Relaxed structures from a DFT study of interstitial Cu in Si2CN4 (Aea2)

They can include metastable forms and reference structures, such as a clean host or a free molecule. Learned potentials proposed many of the starting structures, and made any amorphous part.

A periodic cell (C24CuN96Si48, charge -2, atomic moments summing to 0.6 μB), relaxed in r2SCAN:
169
Lattice="0 -13.9259 0 0 0 -14.5487 10.9346 -6.963 -7.2743" pbc="T T T"
N 10.763 -8.166 -21.566
C 10.922 -6.973 -21.597
N 10.249 -17.113 -21.074
Si 7.664 -18.069 -19.398
Si 10.415 -16.759 -19.396
Si 8.736 -9.79 -19.402
C 10.918 -13.931 -19.167
C 8.198 -6.967 -19.169
N 10.765 -15.127 -19.139
N 8.358 -8.161 -19.138
N 8.033 -5.773 -19.141
N 10.251 -10.144 -18.651
N 6.154 -17.707 -18.641
N 8.893 -17.115 -18.649
N 7.515 -10.744 -18.646
Si 8.736 -16.745 -16.974
Si 7.668 -11.106 -16.966
Si 4.946 -9.792 -16.955
Si 10.411 -9.783 -16.977
Si 5.989 -4.128 -16.957
C 8.219 -13.923 -16.751
N 8.38 -15.117 -16.72
N 8.085 -12.726 -16.742
N 5.299 -8.154 -16.707
N 10.774 -8.158 -16.702
C 5.466 -6.96 -16.735
N 5.631 -5.766 -16.709
N 7.515 -17.706 -16.223
N 10.253 -17.107 -16.226
N 6.165 -10.745 -16.213
N 3.425 -10.152 -16.219
N 8.894 -10.137 -16.226
N 4.773 -3.177 -16.209
Si 10.405 -16.746 -14.553
Si 8.731 -9.778 -14.551
Si 7.658 -18.056 -14.543
Si 4.935 -16.674 -14.515
Si 5.999 -11.193 -14.53
Si 0.536 -11.12 -14.546
Si 3.27 -9.815 -14.533
Si 2.206 -4.16 -14.545
N 5.735 -12.801 -14.363
N 5.298 -15.095 -14.289
N 10.786 -15.12 -14.29
N 0.123 -12.739 -14.314
N 2.873 -8.189 -14.282
N 8.386 -8.143 -14.293
C 2.709 -6.995 -14.321
C 8.222 -6.949 -14.32
N 2.537 -5.803 -14.306
N 8.065 -5.754 -14.289
N 6.151 -17.717 -13.802
N 8.892 -17.096 -13.799
C 5.345 -13.903 -13.82
N 2.047 -10.78 -13.798
N 7.52 -10.727 -13.799
N 4.786 -10.158 -13.801
N 10.253 -10.136 -13.802
N 0.681 -3.804 -13.803
N 3.419 -3.22 -13.801
Si 8.729 -16.74 -12.123
Si 2.22 -11.194 -12.117
Si 7.669 -11.099 -12.132
Si 4.94 -9.802 -12.126
Si 10.402 -9.782 -12.126
Si 0.541 -4.15 -12.122
Si 5.979 -4.132 -12.125
Si 3.248 -2.79 -12.132
N 2.701 -15.156 -11.891
N 8.4 -15.109 -11.851
C 3.035 -13.933 -11.896
C 8.232 -13.915 -11.89
Cu 5.037 -13.731 -11.85
N 2.453 -12.81 -11.859
N 8.088 -12.719 -11.868
N 5.304 -8.165 -11.865
N 10.788 -8.157 -11.862
C 5.469 -6.969 -11.892
N 0.132 -5.773 -11.861
N 5.638 -5.775 -11.86
N 7.509 -17.701 -11.378
N 10.247 -17.111 -11.374
N 6.162 -10.76 -11.376
N 0.699 -10.748 -11.373
N 3.425 -10.167 -11.379
N 8.889 -10.129 -11.375
N 2.057 -3.83 -11.38
N 4.77 -3.171 -11.38
C 5.359 -13.902 -9.878
Si 7.649 -18.053 -9.7
Si 10.4 -16.753 -9.697
Si 4.937 -16.649 -9.707
Si 5.982 -11.189 -9.691
Si 0.541 -11.115 -9.705
Si 3.278 -9.802 -9.708
Si 8.721 -9.781 -9.696
Si 2.216 -4.152 -9.704
C 10.928 -13.93 -9.471
C 2.726 -6.98 -9.462
C 8.201 -6.952 -9.469
C 0.003 -0.002 -9.46
N 10.778 -15.125 -9.439
N 0.145 -12.731 -9.413
N 2.881 -8.175 -9.443
N 8.367 -8.146 -9.439
N 2.564 -5.786 -9.416
N 8.039 -5.757 -9.441
N 5.283 -15.074 -9.327
N 5.657 -12.768 -9.315
N 6.141 -17.698 -8.959
N 7.509 -10.741 -8.951
N 4.791 -10.133 -8.955
N 10.245 -10.142 -8.953
N 0.69 -3.792 -8.953
N 8.886 -17.103 -8.947
N 2.051 -10.757 -8.946
N 3.423 -3.189 -8.95
Si 8.732 -16.742 -7.27
Si 2.211 -11.113 -7.274
Si 7.661 -11.117 -7.285
Si 4.941 -9.783 -7.287
Si 10.402 -9.793 -7.273
Si 0.538 -4.139 -7.277
Si 5.991 -4.128 -7.29
Si 3.271 -2.812 -7.288
N 2.863 -15.126 -6.978
N 8.376 -15.118 -6.994
C 2.73 -13.93 -7.025
C 8.207 -13.925 -7.027
N 2.57 -12.735 -6.988
N 8.065 -12.729 -6.981
N 5.304 -8.151 -7.008
C 0.004 -6.961 -7.041
C 5.465 -6.956 -7.045
N 0.162 -5.767 -7.003
N 5.626 -5.761 -7.016
N 7.507 -17.707 -6.525
N 0.693 -10.744 -6.525
N 6.16 -10.734 -6.517
N 3.427 -10.141 -6.522
N 8.885 -10.146 -6.528
N 2.05 -3.785 -6.526
N 4.772 -3.184 -6.515
Si 0.536 -11.103 -4.85
Si 2.204 -4.138 -4.851
Si 4.933 -16.744 -4.846
Si 6.002 -11.101 -4.848
Si 3.274 -9.784 -4.846
N 5.306 -15.117 -4.585
C 0.009 -13.925 -4.617
C 5.465 -13.922 -4.617
N 0.166 -12.731 -4.587
N 5.622 -12.727 -4.586
N 2.892 -8.157 -4.584
C 2.735 -6.962 -4.615
N 2.575 -5.768 -4.586
N 2.049 -10.745 -4.098
N 4.784 -10.138 -4.091
N 0.686 -3.786 -4.103
N 3.42 -3.18 -4.093
Si 2.206 -11.113 -2.421
Si 0.529 -4.144 -2.425
Si 3.269 -2.827 -2.41
N 2.857 -15.132 -2.169
C 2.72 -13.936 -2.19
N 2.56 -12.741 -2.17
N 0.146 -5.772 -2.173
N 0.689 -10.749 -1.676
N 2.043 -3.801 -1.677

A periodic cell (C24CuN96Si48, atomic moments summing to 0.6 μB), relaxed in r2SCAN:
169
Lattice="0 -13.9259 0 0 0 -14.5487 10.9346 -6.963 -7.2743" pbc="T T T"
N 10.791 -8.151 -21.538
N 10.255 -17.085 -21.088
Si 7.687 -18.056 -19.401
Si 10.406 -16.715 -19.416
Si 8.754 -9.757 -19.401
C 8.229 -6.94 -19.167
N 10.781 -15.092 -19.144
N 8.384 -8.133 -19.14
N 8.075 -5.745 -19.131
N 8.892 -17.073 -18.657
N 6.171 -17.719 -18.64
N 7.533 -10.712 -18.646
N 10.262 -10.112 -18.641
Si 8.724 -16.726 -16.978
Si 7.693 -11.084 -16.972
Si 4.926 -9.822 -16.983
Si 10.414 -9.745 -16.967
Si 6.007 -4.168 -16.962
N 5.283 -8.185 -16.751
C 5.474 -6.995 -16.765
N 8.339 -15.103 -16.709
C 8.218 -13.904 -16.741
N 8.099 -12.704 -16.714
N 10.811 -8.124 -16.696
N 5.667 -5.804 -16.728
N 7.519 -17.706 -16.219
N 10.243 -17.077 -16.234
N 6.171 -10.754 -16.23
N 3.415 -10.198 -16.248
N 8.898 -10.1 -16.221
N 4.781 -3.215 -16.22
Si 4.935 -16.74 -14.555
Si 10.404 -16.733 -14.558
Si 0.535 -11.112 -14.56
Si 6.009 -11.109 -14.553
Si 3.264 -9.802 -14.583
Si 7.671 -18.053 -14.539
Si 8.744 -9.761 -14.541
Si 2.215 -4.16 -14.534
N 5.321 -15.119 -14.293
N 10.806 -15.118 -14.278
C 0.007 -13.919 -14.294
C 5.479 -13.925 -14.32
N 5.658 -12.734 -14.275
N 2.904 -8.17 -14.335
C 2.742 -6.976 -14.32
C 8.219 -6.944 -14.294
N 8.052 -5.751 -14.274
N 0.136 -12.722 -14.247
N 8.392 -8.136 -14.25
N 2.583 -5.782 -14.242
N 6.159 -17.693 -13.788
N 8.893 -17.081 -13.799
N 2.045 -10.74 -13.806
N 7.522 -10.728 -13.802
N 4.782 -10.141 -13.817
N 10.257 -10.141 -13.793
N 0.7 -3.785 -13.786
N 3.431 -3.183 -13.787
Si 8.733 -16.716 -12.122
Si 2.208 -11.076 -12.131
Si 7.678 -11.076 -12.124
Si 4.939 -9.752 -12.15
Si 10.425 -9.787 -12.118
Si 0.549 -4.119 -12.105
Si 5.995 -4.112 -12.111
Si 3.273 -2.784 -12.124
N 2.911 -15.081 -11.873
N 8.359 -15.09 -11.862
C 2.751 -13.886 -11.889
C 8.206 -13.894 -11.884
N 10.854 -8.165 -11.873
N 5.318 -8.126 -11.897
C 10.916 -6.957 -11.914
C 0.016 -6.935 -11.875
C 5.467 -6.93 -11.9
N 2.594 -12.692 -11.833
N 8.054 -12.699 -11.846
N 0.186 -5.743 -11.816
N 5.616 -5.735 -11.841
N 7.513 -17.68 -11.37
N 10.252 -17.079 -11.385
N 0.688 -10.716 -11.39
N 6.16 -10.709 -11.383
N 3.423 -10.09 -11.39
N 8.902 -10.108 -11.374
N 2.057 -3.736 -11.352
N 4.78 -3.137 -11.35
Si 7.662 -18.044 -9.696
Si 10.421 -16.754 -9.7
Si 4.939 -16.684 -9.677
Si 0.533 -11.065 -9.719
Si 6.007 -11.056 -9.708
Si 8.755 -9.753 -9.696
Si 3.278 -9.713 -9.718
Si 2.22 -4.073 -9.674
C 0.025 -13.889 -9.463
C 5.487 -13.874 -9.452
N 2.934 -8.078 -9.45
C 2.795 -6.88 -9.453
C 8.206 -6.935 -9.458
N 5.345 -15.071 -9.401
N 10.795 -15.132 -9.414
C 10.93 -13.935 -9.45
N 0.182 -12.695 -9.438
N 5.628 -12.679 -9.433
N 8.391 -8.126 -9.43
N 2.667 -5.68 -9.392
N 8.018 -5.746 -9.426
N 8.891 -17.088 -8.957
N 2.044 -10.669 -8.975
N 7.523 -10.71 -8.957
N 4.787 -10.091 -8.958
N 6.142 -17.683 -8.942
N 10.265 -10.132 -8.946
N 0.693 -3.758 -8.941
N 3.401 -3.044 -8.91
Si 8.739 -16.73 -7.283
Si 2.197 -11.073 -7.319
Si 7.69 -11.088 -7.287
Si 4.945 -9.77 -7.274
Si 10.427 -9.771 -7.269
Si 0.537 -4.139 -7.273
Si 6.003 -4.13 -7.269
N 2.567 -12.747 -7.219
Si 3.265 -2.777 -7.212
C 8.211 -13.911 -7.055
N 8.351 -15.107 -7.007
C 2.725 -13.903 -6.958
N 8.066 -12.714 -7.042
N 5.292 -8.142 -6.979
C 0.02 -6.96 -7.04
C 5.458 -6.948 -7.019
N 0.176 -5.765 -7.016
N 5.621 -5.753 -6.995
N 2.88 -15.087 -6.634
N 7.519 -17.696 -6.527
N 0.687 -10.758 -6.549
N 6.17 -10.74 -6.535
N 3.432 -10.172 -6.534
N 8.905 -10.129 -6.525
N 2.053 -3.786 -6.514
N 4.792 -3.155 -6.509
Si 0.514 -11.102 -4.867
Si 6.038 -11.105 -4.859
Si 3.262 -9.825 -4.853
Si 4.953 -16.764 -4.825
Si 2.206 -4.179 -4.84
C 5.538 -13.939 -4.604
N 5.788 -12.764 -4.612
N 0.05 -12.717 -4.636
N 2.913 -8.19 -4.596
C 2.746 -6.998 -4.62
N 2.584 -5.802 -4.591
N 5.251 -15.115 -4.544
Cu 2.766 -14.627 -4.537
N 2.033 -10.783 -4.13
N 4.777 -10.2 -4.111
N 0.696 -3.805 -4.091
N 3.423 -3.195 -4.101
C 2.703 -13.997 -2.649
Si 2.205 -11.214 -2.45
Si 0.539 -4.159 -2.409
Si 3.255 -2.817 -2.4
N 2.543 -12.818 -2.195
N 2.88 -15.148 -2.089
N 0.126 -5.774 -2.149
N 0.691 -10.778 -1.692
N 2.059 -3.837 -1.667

A periodic cell (C24CuN96Si48, charge +2, atomic moments summing to 0.9 μB), relaxed in r2SCAN:
169
Lattice="0 -13.9259 0 0 0 -14.5487 10.9346 -6.963 -7.2743" pbc="T T T"
N 10.239 -17.104 -21.075
Si 7.645 -18.021 -19.412
Si 10.389 -16.755 -19.39
Si 8.763 -9.723 -19.397
C 8.228 -6.906 -19.172
N 8.018 -5.722 -19.164
N 10.815 -15.147 -19.13
N 8.458 -8.09 -19.129
N 7.528 -10.682 -18.667
N 10.272 -10.129 -18.657
N 8.87 -17.073 -18.649
Si 8.71 -16.725 -16.97
Si 7.692 -11.082 -16.998
Si 4.918 -9.804 -16.965
Si 10.424 -9.779 -16.97
Si 6.001 -4.171 -16.996
C 8.194 -13.91 -16.756
N 8.07 -12.711 -16.771
N 8.312 -15.109 -16.682
N 10.841 -8.163 -16.724
C 5.405 -6.985 -16.721
N 5.63 -5.8 -16.747
N 5.16 -8.165 -16.628
N 2.715 -15.25 -16.311
N 7.499 -17.716 -16.226
N 10.229 -17.085 -16.229
N 6.174 -10.74 -16.237
N 3.422 -10.3 -16.218
N 8.903 -10.122 -16.231
N 4.772 -3.205 -16.235
Si 7.671 -18.079 -14.551
Si 4.962 -16.776 -14.575
Si 10.388 -16.729 -14.551
Si 0.483 -11.128 -14.55
Si 6.032 -11.124 -14.567
Si 3.248 -9.925 -14.552
Si 8.745 -9.775 -14.552
Si 2.187 -4.346 -14.571
N 5.713 -12.782 -14.352
N 0.229 -1.27 -14.357
C 0.055 -0.042 -14.351
N 5.151 -15.126 -14.269
N 10.747 -15.11 -14.271
C 5.457 -13.954 -14.339
C 10.931 -13.921 -14.293
N 0.022 -12.778 -14.287
N 2.797 -8.309 -14.303
N 8.368 -8.154 -14.28
C 2.72 -7.113 -14.283
C 8.201 -6.962 -14.303
N 8.03 -5.769 -14.261
Cu 2.258 -1.529 -14.331
N 2.639 -5.905 -14.196
N 3.383 -3.239 -13.86
N 6.145 -17.721 -13.796
N 8.873 -17.097 -13.802
N 2.026 -10.909 -13.798
N 7.523 -10.744 -13.802
N 4.766 -10.227 -13.802
N 10.255 -10.138 -13.803
N 0.703 -3.878 -13.801
N 2.678 -15.176 -12.349
Si 8.725 -16.735 -12.125
Si 2.175 -11.133 -12.095
Si 7.683 -11.091 -12.12
Si 4.928 -9.798 -12.139
Si 10.421 -9.788 -12.129
Si 0.523 -4.183 -12.098
Si 5.993 -4.144 -12.115
Si 3.248 -2.893 -12.135
C 2.613 -13.98 -12.03
C 8.212 -13.911 -11.874
N 5.228 -8.143 -11.949
C 0.014 -6.989 -11.857
C 5.411 -6.952 -11.916
N 8.373 -15.106 -11.845
N 2.509 -12.816 -11.806
N 8.048 -12.716 -11.842
N 10.858 -8.184 -11.832
N 0.159 -5.793 -11.802
N 5.573 -5.756 -11.836
N 7.495 -17.691 -11.37
N 10.237 -17.136 -11.382
N 0.661 -10.789 -11.373
N 6.166 -10.719 -11.375
N 3.418 -10.198 -11.381
N 8.898 -10.109 -11.38
N 2.048 -3.809 -11.361
N 4.761 -3.135 -11.394
Si 7.65 -18.047 -9.693
Si 10.407 -16.794 -9.71
Si 4.916 -16.698 -9.7
Si 0.509 -11.107 -9.678
Si 6.017 -11.059 -9.693
Si 3.256 -9.786 -9.707
Si 8.769 -9.746 -9.704
Si 2.212 -4.158 -9.671
N 5.217 -15.054 -9.51
C 5.455 -13.871 -9.483
N 2.861 -8.162 -9.51
C 2.74 -6.965 -9.485
N 10.876 -15.205 -9.408
C 0.012 -13.925 -9.446
N 0.134 -12.727 -9.393
N 5.673 -12.689 -9.411
N 8.518 -8.107 -9.375
C 8.241 -6.933 -9.44
N 2.62 -5.767 -9.41
N 7.983 -5.756 -9.434
N 8.889 -17.098 -8.951
N 2.039 -10.75 -8.958
N 7.528 -10.675 -8.952
N 10.28 -10.178 -8.962
N 4.777 -10.108 -8.959
N 3.409 -3.147 -8.953
N 6.143 -17.643 -8.95
N 0.689 -3.804 -8.948
Si 8.726 -16.691 -7.285
Si 2.203 -11.085 -7.277
Si 7.689 -11.039 -7.28
Si 10.448 -9.84 -7.298
Si 4.931 -9.725 -7.284
Si 0.537 -4.15 -7.268
Si 5.977 -4.08 -7.268
Si 3.249 -2.781 -7.271
N 8.406 -15.049 -7.053
C 8.247 -13.852 -7.051
N 2.845 -15.094 -7.018
C 2.716 -13.896 -7.034
N 2.586 -12.699 -6.988
N 8.102 -12.654 -6.992
N 5.279 -8.093 -7.034
C 5.447 -6.899 -7.048
N 0.183 -5.769 -6.978
N 5.614 -5.705 -7.005
N 7.496 -17.634 -6.53
N 0.679 -10.734 -6.541
N 6.175 -10.672 -6.535
N 3.422 -10.113 -6.529
N 8.926 -10.047 -6.541
N 2.051 -3.773 -6.524
N 4.765 -3.107 -6.509
Si 0.519 -11.124 -4.88
Si 6.013 -11.052 -4.865
Si 3.255 -9.767 -4.852
Si 2.209 -4.147 -4.855
Si 4.911 -16.68 -4.829
C 5.463 -13.872 -4.597
N 0.16 -12.749 -4.611
N 5.657 -12.684 -4.615
N 2.837 -8.155 -4.565
C 2.751 -6.952 -4.601
N 2.669 -5.748 -4.569
C 0.033 -0.021 -4.622
N 5.257 -15.06 -4.506
N 6.13 -17.674 -4.107
N 2.045 -10.782 -4.12
N 4.776 -10.113 -4.101
N 0.681 -3.835 -4.111
N 3.376 -3.108 -4.082
Si 2.179 -11.171 -2.466
Si 0.511 -4.236 -2.454
Si 3.236 -2.906 -2.396
N 2.499 -12.881 -2.289
C 0.006 -7.04 -2.187
N 0.081 -5.836 -2.168
C 2.627 -14.047 -2.089
N 0.673 -10.851 -1.685
N 2.051 -3.951 -1.688

A periodic cell (C24CuN96Si48, charge +1), relaxed in r2SCAN:
169
Lattice="0 -13.9259 0 0 0 -14.5487 10.9346 -6.963 -7.2743" pbc="T T T"
N 10.242 -17.128 -21.078
Si 7.646 -18.036 -19.409
Si 10.397 -16.764 -19.398
Si 8.752 -9.742 -19.401
N 10.811 -15.15 -19.151
C 8.219 -6.923 -19.173
N 8.011 -5.737 -19.159
N 8.439 -8.109 -19.131
N 8.876 -17.088 -18.652
N 7.518 -10.694 -18.662
N 10.258 -10.145 -18.657
Si 8.713 -16.729 -16.975
Si 7.682 -11.087 -16.993
Si 4.919 -9.799 -16.964
Si 10.414 -9.777 -16.977
Si 5.995 -4.162 -16.988
C 8.198 -13.911 -16.758
N 8.066 -12.713 -16.756
N 8.325 -15.109 -16.699
N 10.819 -8.156 -16.733
C 5.421 -6.979 -16.722
N 5.63 -5.791 -16.735
N 5.201 -8.163 -16.645
N 7.5 -17.712 -16.228
N 10.232 -17.084 -16.231
N 6.165 -10.745 -16.232
N 3.415 -10.249 -16.222
N 8.895 -10.124 -16.231
N 4.768 -3.201 -16.231
Si 7.668 -18.072 -14.551
Si 4.936 -16.783 -14.562
Si 10.388 -16.723 -14.555
Si 0.496 -11.161 -14.55
Si 6.02 -11.129 -14.561
Si 8.736 -9.772 -14.553
Si 2.189 -4.303 -14.565
Si 3.243 -9.906 -14.549
Cu 2.276 -1.454 -14.401
N 5.204 -15.14 -14.265
N 10.751 -15.101 -14.283
C 5.463 -13.959 -14.326
C 10.93 -13.909 -14.302
N 0.029 -12.796 -14.309
N 5.691 -12.778 -14.33
N 2.793 -8.298 -14.274
N 8.362 -8.15 -14.286
C 2.707 -7.099 -14.303
C 8.2 -6.957 -14.309
N 2.624 -5.894 -14.267
N 8.036 -5.763 -14.267
N 0.169 -1.294 -14.295
C 0.055 -0.069 -14.331
N 6.145 -17.723 -13.799
N 8.875 -17.091 -13.802
N 2.032 -10.898 -13.798
N 7.518 -10.743 -13.8
N 4.764 -10.213 -13.802
N 10.249 -10.127 -13.802
N 0.679 -3.921 -13.802
N 3.388 -3.253 -13.836
N 2.779 -15.132 -12.241
Si 8.72 -16.73 -12.125
Si 2.187 -11.143 -12.096
Si 7.678 -11.087 -12.118
Si 4.926 -9.791 -12.141
Si 10.409 -9.773 -12.126
Si 0.522 -4.191 -12.1
Si 5.987 -4.141 -12.119
Si 3.245 -2.862 -12.145
C 2.69 -13.945 -11.959
C 8.211 -13.905 -11.877
N 5.265 -8.147 -11.94
C 5.431 -6.953 -11.913
N 8.367 -15.101 -11.85
N 8.056 -12.71 -11.843
N 10.829 -8.162 -11.843
C 0.021 -6.993 -11.846
N 0.176 -5.8 -11.752
N 5.589 -5.758 -11.835
N 2.57 -12.772 -11.734
N 7.494 -17.691 -11.375
N 10.233 -17.117 -11.381
N 0.667 -10.786 -11.371
N 6.158 -10.724 -11.376
N 3.409 -10.158 -11.388
N 8.891 -10.106 -11.371
N 2.038 -3.784 -11.364
N 4.758 -3.148 -11.391
Si 7.649 -18.048 -9.698
Si 10.408 -16.785 -9.704
Si 4.917 -16.707 -9.708
Si 0.516 -11.105 -9.681
Si 6.007 -11.069 -9.696
Si 3.259 -9.771 -9.712
Si 8.757 -9.752 -9.692
Si 2.206 -4.139 -9.681
N 5.249 -15.07 -9.495
C 5.459 -13.883 -9.477
N 2.883 -8.144 -9.477
C 2.744 -6.948 -9.472
N 10.86 -15.185 -9.41
C 0.009 -13.92 -9.447
N 0.143 -12.723 -9.38
N 5.662 -12.697 -9.409
N 8.477 -8.116 -9.378
C 8.229 -6.936 -9.444
N 2.611 -5.751 -9.412
N 7.992 -5.755 -9.444
N 6.139 -17.658 -8.952
N 8.887 -17.1 -8.953
N 2.04 -10.73 -8.956
N 10.269 -10.172 -8.953
N 4.774 -10.113 -8.958
N 3.408 -3.139 -8.951
N 7.519 -10.696 -8.95
N 0.687 -3.788 -8.947
Si 8.731 -16.712 -7.282
Si 2.2 -11.074 -7.278
Si 7.681 -11.061 -7.277
Si 10.445 -9.848 -7.279
Si 4.934 -9.736 -7.284
Si 0.533 -4.135 -7.269
Si 5.978 -4.092 -7.272
Si 3.252 -2.778 -7.272
N 2.865 -15.085 -7.012
N 8.411 -15.071 -7.038
C 2.723 -13.889 -7.035
C 8.242 -13.876 -7.048
N 2.582 -12.693 -6.995
N 8.083 -12.68 -6.999
N 5.296 -8.107 -7.033
C 5.452 -6.911 -7.048
N 0.175 -5.756 -6.982
N 5.61 -5.717 -7.005
N 7.496 -17.652 -6.53
N 0.679 -10.723 -6.538
N 6.164 -10.695 -6.534
N 3.419 -10.102 -6.533
N 8.911 -10.077 -6.538
N 2.046 -3.759 -6.525
N 4.765 -3.122 -6.512
Si 0.522 -11.101 -4.872
Si 6.005 -11.062 -4.861
Si 3.26 -9.753 -4.855
Si 2.203 -4.125 -4.854
Si 4.915 -16.693 -4.832
C 0.025 -13.927 -4.626
C 5.466 -13.883 -4.603
N 0.169 -12.73 -4.615
N 5.649 -12.693 -4.607
N 2.877 -8.132 -4.577
C 2.753 -6.933 -4.608
N 2.637 -5.732 -4.574
N 5.28 -15.074 -4.529
N 6.13 -17.685 -4.105
N 2.037 -10.733 -4.118
N 4.773 -10.117 -4.1
N 0.678 -3.807 -4.11
N 3.383 -3.108 -4.086
Si 2.184 -11.149 -2.465
Si 0.516 -4.207 -2.449
Si 3.238 -2.866 -2.397
N 2.552 -12.82 -2.33
C 0.008 -7.02 -2.196
N 0.097 -5.818 -2.191
C 2.677 -13.995 -2.147
N 2.778 -15.193 -1.858
N 0.675 -10.834 -1.682
N 2.047 -3.905 -1.689

A periodic cell (C12CuN48Si24, charge +1), relaxed in r2SCAN with forces of up to 0.15 eV/Å left:
85
Lattice="10.9346 0 0 5.4673 -6.963 -7.2743 5.4673 6.963 -7.2743" pbc="T T T"
C 10.9 0.026 -14.304
C 16.393 -0.012 -14.315
N 19.221 -1.193 -11.853
N 13.902 -1.132 -11.894
C 19.116 0.007 -11.866
C 13.684 0.052 -11.897
N 13.485 1.238 -11.841
N 19.006 1.207 -11.826
Si 7.641 -4.147 -9.698
Si 13.127 -4.067 -9.733
Si 10.376 -2.822 -9.709
Si 15.854 -2.799 -9.704
Si 11.442 2.814 -9.719
Si 16.911 2.813 -9.706
Si 8.702 4.153 -9.698
Si 14.22 4.155 -9.736
N 16.261 -1.187 -9.456
C 10.985 -0.016 -9.466
C 16.384 0.011 -9.458
N 10.791 -1.206 -9.442
N 11.2 1.172 -9.427
N 16.507 1.209 -9.396
N 11.595 -3.829 -8.966
N 17.055 -3.786 -8.957
N 8.862 -3.167 -8.956
N 14.323 -3.118 -8.95
N 7.483 3.187 -8.955
N 15.703 3.809 -8.964
N 12.937 3.29 -8.937
N 10.211 3.742 -8.946
Cu 12.561 5.509 -8.028
Si 5.966 -4.123 -7.278
Si 11.426 -4.144 -7.279
Si 8.702 -2.792 -7.285
Si 14.16 -2.81 -7.264
Si 7.626 2.834 -7.278
Si 13.121 2.794 -7.278
Si 10.362 4.072 -7.269
Si 15.837 4.17 -7.282
C 13.652 -0.007 -7.055
N 13.593 1.198 -7.108
N 10.951 -5.779 -6.99
N 5.599 -5.745 -6.98
N 8.36 -1.163 -7.02
N 13.718 -1.206 -6.95
C 8.191 0.03 -7.038
N 8.03 1.225 -6.99
N 10.932 5.71 -7.029
N 16.189 5.795 -7.02
N 7.481 -3.753 -6.532
N 12.953 -3.836 -6.544
N 10.224 -3.167 -6.541
N 15.685 -3.146 -6.528
N 11.584 3.101 -6.529
N 6.11 3.195 -6.537
N 8.845 3.825 -6.535
N 14.298 3.827 -6.538
Si 7.635 -4.115 -4.862
Si 4.899 -2.784 -4.851
Si 10.396 -2.82 -4.866
Si 5.969 2.849 -4.861
Si 8.716 4.193 -4.86
Si 13.118 -4.149 -4.849
Si 11.43 2.794 -4.833
Si 14.153 4.152 -4.843
N 5.289 -1.165 -4.57
N 10.789 -1.211 -4.567
C 5.468 0.028 -4.602
C 10.923 -0.013 -4.585
N 5.662 1.217 -4.563
N 11.051 1.183 -4.528
N 6.121 -3.761 -4.106
N 11.59 -3.814 -4.116
N 3.378 -3.141 -4.107
N 8.864 -3.144 -4.123
N 12.948 3.166 -4.104
N 7.467 3.273 -4.115
N 4.74 3.796 -4.112
N 10.219 3.792 -4.108
C 8.289 0.081 -2.291
N 8.187 1.267 -2.345
C 2.736 0.006 -2.16
N 2.549 1.195 -2.168
N 2.938 -1.182 -2.082
N 8.382 -1.142 -2.145

A periodic cell (C12CuN48Si24, charge -1), relaxed in r2SCAN with forces of up to 0.28 eV/Å left:
85
Lattice="10.9346 0 0 5.4673 -6.963 -7.2743 5.4673 6.963 -7.2743" pbc="T T T"
C 16.506 -0.059 -14.31
C 10.841 0.065 -14.335
C 13.626 0.007 -12.494
N 13.821 -1.16 -11.918
C 19.163 0.043 -11.866
N 13.451 1.136 -11.889
N 19.254 -1.161 -11.847
N 19.077 1.249 -11.825
Si 7.665 -4.203 -9.687
Si 13.139 -4.15 -9.718
Si 10.403 -2.828 -9.69
Si 15.855 -2.826 -9.721
Si 11.466 2.797 -9.717
Si 16.928 2.805 -9.697
Si 14.186 4.116 -9.725
Si 8.723 4.204 -9.638
C 16.376 -0.006 -9.471
N 10.777 -1.211 -9.387
N 16.221 -1.2 -9.446
C 10.941 -0.017 -9.44
N 11.085 1.179 -9.41
N 16.549 1.187 -9.42
N 11.62 -3.819 -8.955
N 17.076 -3.78 -8.964
N 8.886 -3.2 -8.96
N 7.515 3.146 -8.956
N 10.26 3.774 -8.957
N 15.707 3.789 -8.959
N 14.349 -3.191 -8.949
N 12.974 3.168 -8.948
Si 11.481 -4.178 -7.274
Si 5.961 -4.098 -7.282
Si 8.726 -2.854 -7.285
Si 14.181 -2.805 -7.282
Si 7.664 2.805 -7.276
Si 13.158 2.821 -7.275
Si 10.438 4.087 -7.281
Si 15.855 4.185 -7.289
N 13.747 -1.188 -7.061
C 13.678 0.014 -7.067
N 16.187 5.825 -7.061
N 11.224 -5.832 -7.012
N 5.455 -5.696 -7.011
N 8.433 -1.199 -7.045
C 8.197 -0.018 -7.043
N 7.962 1.166 -6.98
N 13.61 1.217 -7.009
N 10.884 5.704 -7.002
Cu 8.23 6.321 -7.049
N 7.477 -3.767 -6.551
N 12.981 -3.777 -6.511
N 10.238 -3.239 -6.533
N 15.699 -3.099 -6.52
N 11.633 3.107 -6.522
N 6.154 3.233 -6.537
N 8.904 3.766 -6.549
N 14.345 3.829 -6.522
Si 7.659 -4.241 -4.882
Si 10.38 -2.869 -4.858
Si 5.991 2.863 -4.861
Si 8.712 4.209 -4.86
Si 13.158 -4.098 -4.824
Si 4.945 -2.779 -4.83
Si 11.459 2.789 -4.838
Si 14.177 4.166 -4.835
N 5.366 -1.162 -4.55
N 10.746 -1.231 -4.623
C 5.468 0.039 -4.613
C 10.927 -0.038 -4.627
N 5.579 1.239 -4.62
N 11.102 1.155 -4.579
N 6.137 -3.8 -4.112
N 11.619 -3.808 -4.099
N 8.871 -3.217 -4.115
N 3.399 -3.06 -4.073
N 7.509 3.176 -4.114
N 12.975 3.168 -4.095
N 4.775 3.829 -4.104
N 10.234 3.766 -4.115
N 8.354 -1.211 -2.205
C 8.2 -0.016 -2.236
N 2.521 1.127 -2.247
N 8.046 1.18 -2.209
N 2.898 -1.205 -1.763
C 2.695 0.056 -1.628
